DFT results

At the SevenNet-l3i5 (machine-learned potential) level, Hf2 N4 Ti1 Zr1 (I-4m2) shows a modulus of rigidity (Hill average) of 125.5 GPa, an isotropic Young's modulus in the Voigt–Reuss–Hill (VRH) scheme of 324.6 GPa, a C11 of 493.0 GPa, a C12 of 149.1 GPa, a C13 of 140.8 GPa and a C33 of 503.7 GPa. According to PET-OMAD-S (machine-learned potential), cubic Laves phase LaAl2 (Fd-3m) has a modulus of rigidity (Hill average) of 31.59 GPa, an isotropic Young's modulus in the Voigt–Reuss–Hill (VRH) scheme of 80.93 GPa, a C11 of 122.2 GPa, a C12 of 31.24 GPa, a C44 of 24.67 GPa and a VRH Poisson's ratio of 0.281. Measurements on it find a C11 of 144 GPa. According to PBEsol, CsO3Br (R3m) has a modulus of rigidity (Hill average) of 10.59 GPa, an isotropic Young's modulus in the Voigt–Reuss–Hill (VRH) scheme of 26.59 GPa, a C11 of 38.58 GPa, a C12 of 12.47 GPa and a C13 of 9.86 GPa. At the PET-OMAD-S (machine-learned potential) level, Al1 In1 Se4 Zn1 (I-4) shows a modulus of rigidity (Hill average) of 21.32 GPa, an isotropic Young's modulus in the Voigt–Reuss–Hill (VRH) scheme of 53.44 GPa, a C11 of 54.16 GPa, a C12 of 31.81 GPa, a C13 of 25.07 GPa and a C33 of 53.13 GPa. At the PBEsol level, Rb1 S2 Sc1 (R-3m) shows a modulus of rigidity (Hill average) of 32.28 GPa, an isotropic Young's modulus in the Voigt–Reuss–Hill (VRH) scheme of 80.26 GPa, a C11 of 96.36 GPa, a C12 of 27.62 GPa and a C13 of 29.37 GPa. According to PET-OMAD-S (machine-learned potential), Ga4 N3 P1 (P-43m) has a modulus of rigidity (Hill average) of 78.29 GPa, an isotropic Young's modulus in the Voigt–Reuss–Hill (VRH) scheme of 198.2 GPa, a maximum phonon frequency at Γ (simulation cell) of 556.8 1/cm, a ΔH_mix relative to GaP (F-43m) and GaN (F-43m) of 192.9 meV/atom, a VRH Poisson's ratio of 0.266 and a H_V (empirical estimate) of 11.82 GPa. According to PET-OMat-S (machine-learned potential), Ge1 Si1 W1 (Fdd2) has a modulus of rigidity (Hill average) of 75.92 GPa, an isotropic Young's modulus in the Voigt–Reuss–Hill (VRH) scheme of 200.5 GPa, a VRH Poisson's ratio of 0.321, an isotropic aggregate V_P of 5.153 km s⁻¹, a v_t (polycrystal) of 2.647 km s⁻¹ and an elastic Debye temperature θ_D of 361.6 K. According to SevenNet-0 (machine-learned potential), B2 Hf1 V1 (P4/mmm) has a modulus of rigidity (Hill average) of 96.10 GPa, an isotropic Young's modulus in the Voigt–Reuss–Hill (VRH) scheme of 249.7 GPa, a C11 of 341.7 GPa, a C12 of 216.6 GPa, a C13 of 59.60 GPa and a C33 of 509.9 GPa. According to PET-OMAD-S (machine-learned potential), Cs2NaInF6 (Fm-3m) has a modulus of rigidity (Hill average) of 20.26 GPa, an isotropic Young's modulus in the Voigt–Reuss–Hill (VRH) scheme of 51.42 GPa, a C11 of 62.26 GPa, a C12 of 24.55 GPa, a C44 of 21.25 GPa and a VRH Poisson's ratio of 0.269. At the PBEsol level, Al2 Ge1 Mg1 N4 (I-4) shows a modulus of rigidity (Hill average) of 101.5 GPa, an isotropic Young's modulus in the Voigt–Reuss–Hill (VRH) scheme of 256.9 GPa, a C11 of 254.6 GPa, a C12 of 146.6 GPa and a C13 of 145.5 GPa. According to PET-OMAD-S (machine-learned potential), α-CsCl (Pm-3m) (at 3 GPa) has a modulus of rigidity (Hill average) of 17.52 GPa, an isotropic Young's modulus in the Voigt–Reuss–Hill (VRH) scheme of 44.62 GPa, a C11 of 53.50 GPa, a C12 of 22.50 GPa, a C44 of 19.01 GPa and a VRH Poisson's ratio of 0.274. In the lab, CsCl (CsCl structure, Pm-3m) at ambient pressure shows a shear modulus of 9.91 GPa (polycrystal, 298 K, Voigt-Reuss-Hill average of single-crystal constants, from single-crystal elastic constants). In the lab, CsCl (CsCl type, Pm-3m) at ambient pressure shows a C11 of 36.83 GPa (single crystal, 286 K, adiabatic) and a C44 of 8.17 GPa (single crystal, 286 K, adiabatic). In the lab, CsCl (Pm-3m) at ambient pressure shows a C12 of 8.89 GPa (single crystal, 300 K) and a Poisson's ratio of 0.266 (298 K, adiabatic, Hill average of single-crystal elastic constants, ultrasonic). In the lab, CsCl (cubic, Pm-3m) at ambient pressure shows a Young's modulus of 25 GPa (polycrystal, 293 K). At the PBEsol level, Al2 N1 P1 (R3m) shows a modulus of rigidity (Hill average) of 51.34 GPa, an isotropic Young's modulus in the Voigt–Reuss–Hill (VRH) scheme of 133.6 GPa, a C11 of 173.1 GPa, a C12 of 63.01 GPa, a C13 of 70.00 GPa and a C33 of 277.1 GPa.